First-principles data

* Cu3Mo in P6_3/mmc: GGA-PBEsol density of states N(E) averaged over approximately EF ± 0.2 eV 0.802 states/eV per atom, structural energy difference relative to the Pmmn form 3.60 meV atom⁻¹
* Zn4Cd2S2TeSe3 in Cm, uniaxial strain ε = -1% along [001]: PET-OMAD-S+D3(BJ) (machine-learned potential) mean atomic volume 23.2 A^3/atom
* orthorhombic PbF2: PET-OMat-S (machine-learned potential) mean atomic volume 16.9 A^3/atom [observed: volume 16.01 Å³/atom (diffraction)]
* ordered K0.5Rb2.5AgBr2 in C2/m: GLLB-SC calculated electronic band gap 4.51 eV
* SnPbTe2 in P-1, atomic ordering with P-1 symmetry: rev-vdW-DF2 mean atomic volume 32.9 A^3/atom
* Li3ReO4 in Imm2: r2SCAN meta-GGA effective mass of electrons 2.08 mₑ
* Pd3Np in P6_3/mmc: optPBE-vdW mean atomic volume 18.1 A^3/atom [observed: Pd3Np (Pm-3m): volume 17.17 Å³/atom (diffraction)]
* Hf7AlC2N2 in Pmm2, -1.5% biaxial strain in the (001) plane: r²SCAN-L density of states N(E) averaged over approximately EF ± 0.4 eV 0.466 states/eV per atom
* CuPt7 in Fm-3m, 5 GPa: GGA-PBEsol mean atomic volume 14.4 A^3/atom [observed: CuPt7 (Fm-3m) at ambient pressure: volume 14.77 Å³/atom (diffraction)]
* WCo2Si2 in I4/mmm: HSE06 hybrid DFT density of states N(E) averaged over approximately EF ± 0.2 eV 0.364 states/eV per atom, GH 107.7 GPa, VRH Young's modulus 283.3 GPa, elastic stiffness constant C11 379.2 GPa, elastic stiffness constant C12 203.9 GPa, elastic stiffness constant C13 177.0 GPa
* Sn3Ge5Se2Te6 in Cm: PET-OMat-S (machine-learned potential) E_form -0.20 eV per atom
* HgCuAgGeTe4 in C2, atomic ordering with C2 symmetry: DFT-LDA density of states N(E) averaged over approximately EF ± 0.4 eV 0.389 states/eV per atom
* PdCs2F3I in Amm2: r2SCAN meta-GGA calculated minimum direct band gap 1.390 eV
* V3Ta5N8 in Amm2: r²SCAN+SOC density of states N(E) averaged over approximately EF ± 0.4 eV 0.229 states/eV per atom
* Pt6CrV in P4/mmm: r²SCAN+SOC density of states N(E) averaged over approximately EF ± 0.2 eV 0.946 states/eV per atom, maximum site-projected spin moment 3.390 Bohr magnetons, largest single-atom μ_orb (magnitude) 0.094 Bohr magnetons
* SnCuU in P6_3/mmc: LDA (VWN) density of states N(E) averaged over approximately EF ± 0.2 eV 1.445 states/eV per atom, spin polarization P close to the Fermi level 38.36 %, maximum site-projected spin moment 1.933 Bohr magnetons
* MnAu2Ga in Fm-3m: PBEsol+DMFT maximum long-time d-shell magnetic moment in the paramagnetic phase 3.802 Bohr magnetons, max. instantaneous d moment 3.896 Bohr magnetons
* LiAs3O8 in C2/m, -3% biaxial strain in the (001) plane: DD-r²SCANH calculated electronic band gap 4.97 eV
* IrCoF6 in R-3: GGA-PBEsol cell parameter a 4.991 Å, unit-cell parameter c 13.59 Å, ρ 6.206 g cm⁻³, avg. NN distance rNN 1.957 Å
* InPS2Se2 in P1: r2SCAN meta-GGA GH 12.21 GPa, VRH Young's modulus 30.55 GPa, Poisson's ratio (Voigt–Reuss–Hill average) 0.251, longitudinal wave speed cL in a polycrystal 3.120 km s⁻¹, shear sound speed (polycrystalline) 1.799 km s⁻¹
* ordered Mg0.5Zn0.5S0.5Se0.5 in P2/m: PET-OMat-S (machine-learned potential) mean atomic volume 18.8 A^3/atom
* Al4BN4As in R3m: rev-vdW-DF2 density of states N(E) averaged over approximately EF ± 0.2 eV 0.090 states/eV per atom
* ZrZnCu2SSe3 in P1: GGA-PBEsol E_form -0.65 eV per atom
* SnClI3 in P6_3mc: GW (G0W0@r²SCAN) calculated electronic band gap 4.11 eV
* RhCu7 in P-6m2, at 7.5 GPa: GGA-PBEsol calculated electronic band gap 0.00 eV
* C11H15CuCl2N2O2 in P1: r²SCAN+D3(BJ)-ATM E_form -0.27 eV per atom
* MgPb2SSe2 in I4mm, same cell size and shape as Pb2CdSSe2: GGA-PBEsol calculated electronic band gap 0.84 eV
* Cu8Ge in I4/mmm, 10 GPa: GGA-PBEsol density of states N(E) averaged over approximately EF ± 0.2 eV 0.280 states/eV per atom
* wurtzite MnS, 2 GPa: GGA-PBEsol (remark: not the ground state) cell parameter a 3.878 Å, unit-cell parameter c 6.256 Å, ρ 3.547 g cm⁻³, avg. NN distance rNN 2.363 Å, min. S–1NN distance 2.363 Å, longest S bond length in the first coordination shell 2.371 Å [observed: MnS (wurtzite, P63mc) at ambient pressure: a = 3.986, c = 6.465 Å (298 K, X-ray diffraction), density 3.248 g/cm³]
* Fe2MgSr3O9 in P-3m1, biaxial ε∥ = -3%, (0001) plane: GGA-PBEsol mean atomic volume 10.8 A^3/atom
* MnS2 in P6_3mc, biaxial ε∥ = -1.2%, (0001) plane: r²SCAN+rVV10 (remark: doubtful) E(ε) − E(0) 2.675 meV atom⁻¹
* ZnTe in P6422, -3.6% biaxial strain in the (11-20) plane: HLE17 effective mass of electrons 0.09 mₑ [observed: unstrained ZnTe (cubic (Td), F-43m): electron mass 0.12 m_e (single crystal)]